Crystal; Space group; System; measured; Method; Theoretical direct gap E_g,dir [eV]
beta-Sn3N4; -; (0001) surface plane, film 8.6 angstroms in thickness; bulk Sn3N4 (Fd-3m): band gap = 1.6 eV (powder, soft X-ray absorption and emission spectroscopy); HSE; 0.990
MgCdCl4; C2/m; -; -; LDA; 3.737
Ga3InAl2Sb6; Cm, No. 8; (010) surface plane, film 19.7 angstroms in thickness; -; LAK; 0.875
hexagonal La2O3; -; -; La2O3 (C-form, Ia-3): optical gap = 5.6 eV (film, onset of strong absorption, UV absorption edge); r2SCAN+rVV10; 4.305
Ga4InAs5; I-4, No. 82; -; Ga0.8In0.2As (alloy, F-43m): band gap = 1.13 eV (film, 300 K, direct, epitaxial single crystal on (100) GaAs, n = 1e17 to 1e18 cm-3, electroreflectance); HSE; 1.072
CaLiN; Pnma, No. 62; (010) surface plane, film 7.3 angstroms in thickness; -; PBEsol+D3; 0.888
InI; Cmcm; (010) surface, 18.6 Å film; -; HSE06@PBE; 2.059
ScGeBiTe4; R3m, No. 160; 2D slab, 1L; -; HSE; 1.270
Ca4PAsI2; C2/m, No. 12; (010) surface plane, film 6.5 angstroms in thickness; -; HSE06@PBE; 1.383
Sn2SeS3; P-3m1; -; -; LDA (VWN); 1.062
cotunnite (PbCl2); Pnma, No. 62; (010) surface plane, film 4.5 angstroms in thickness; PbCl2 (Pnma): band gap = 4.86 eV (probably a direct gap, at an unstated temperature, from optical spectra, on microcrystals embedded in NaCl); LDA; 3.002
HgSnSe2; Cm, No. 8; 2D slab, 2L; -; HSE06@PBE; 1.822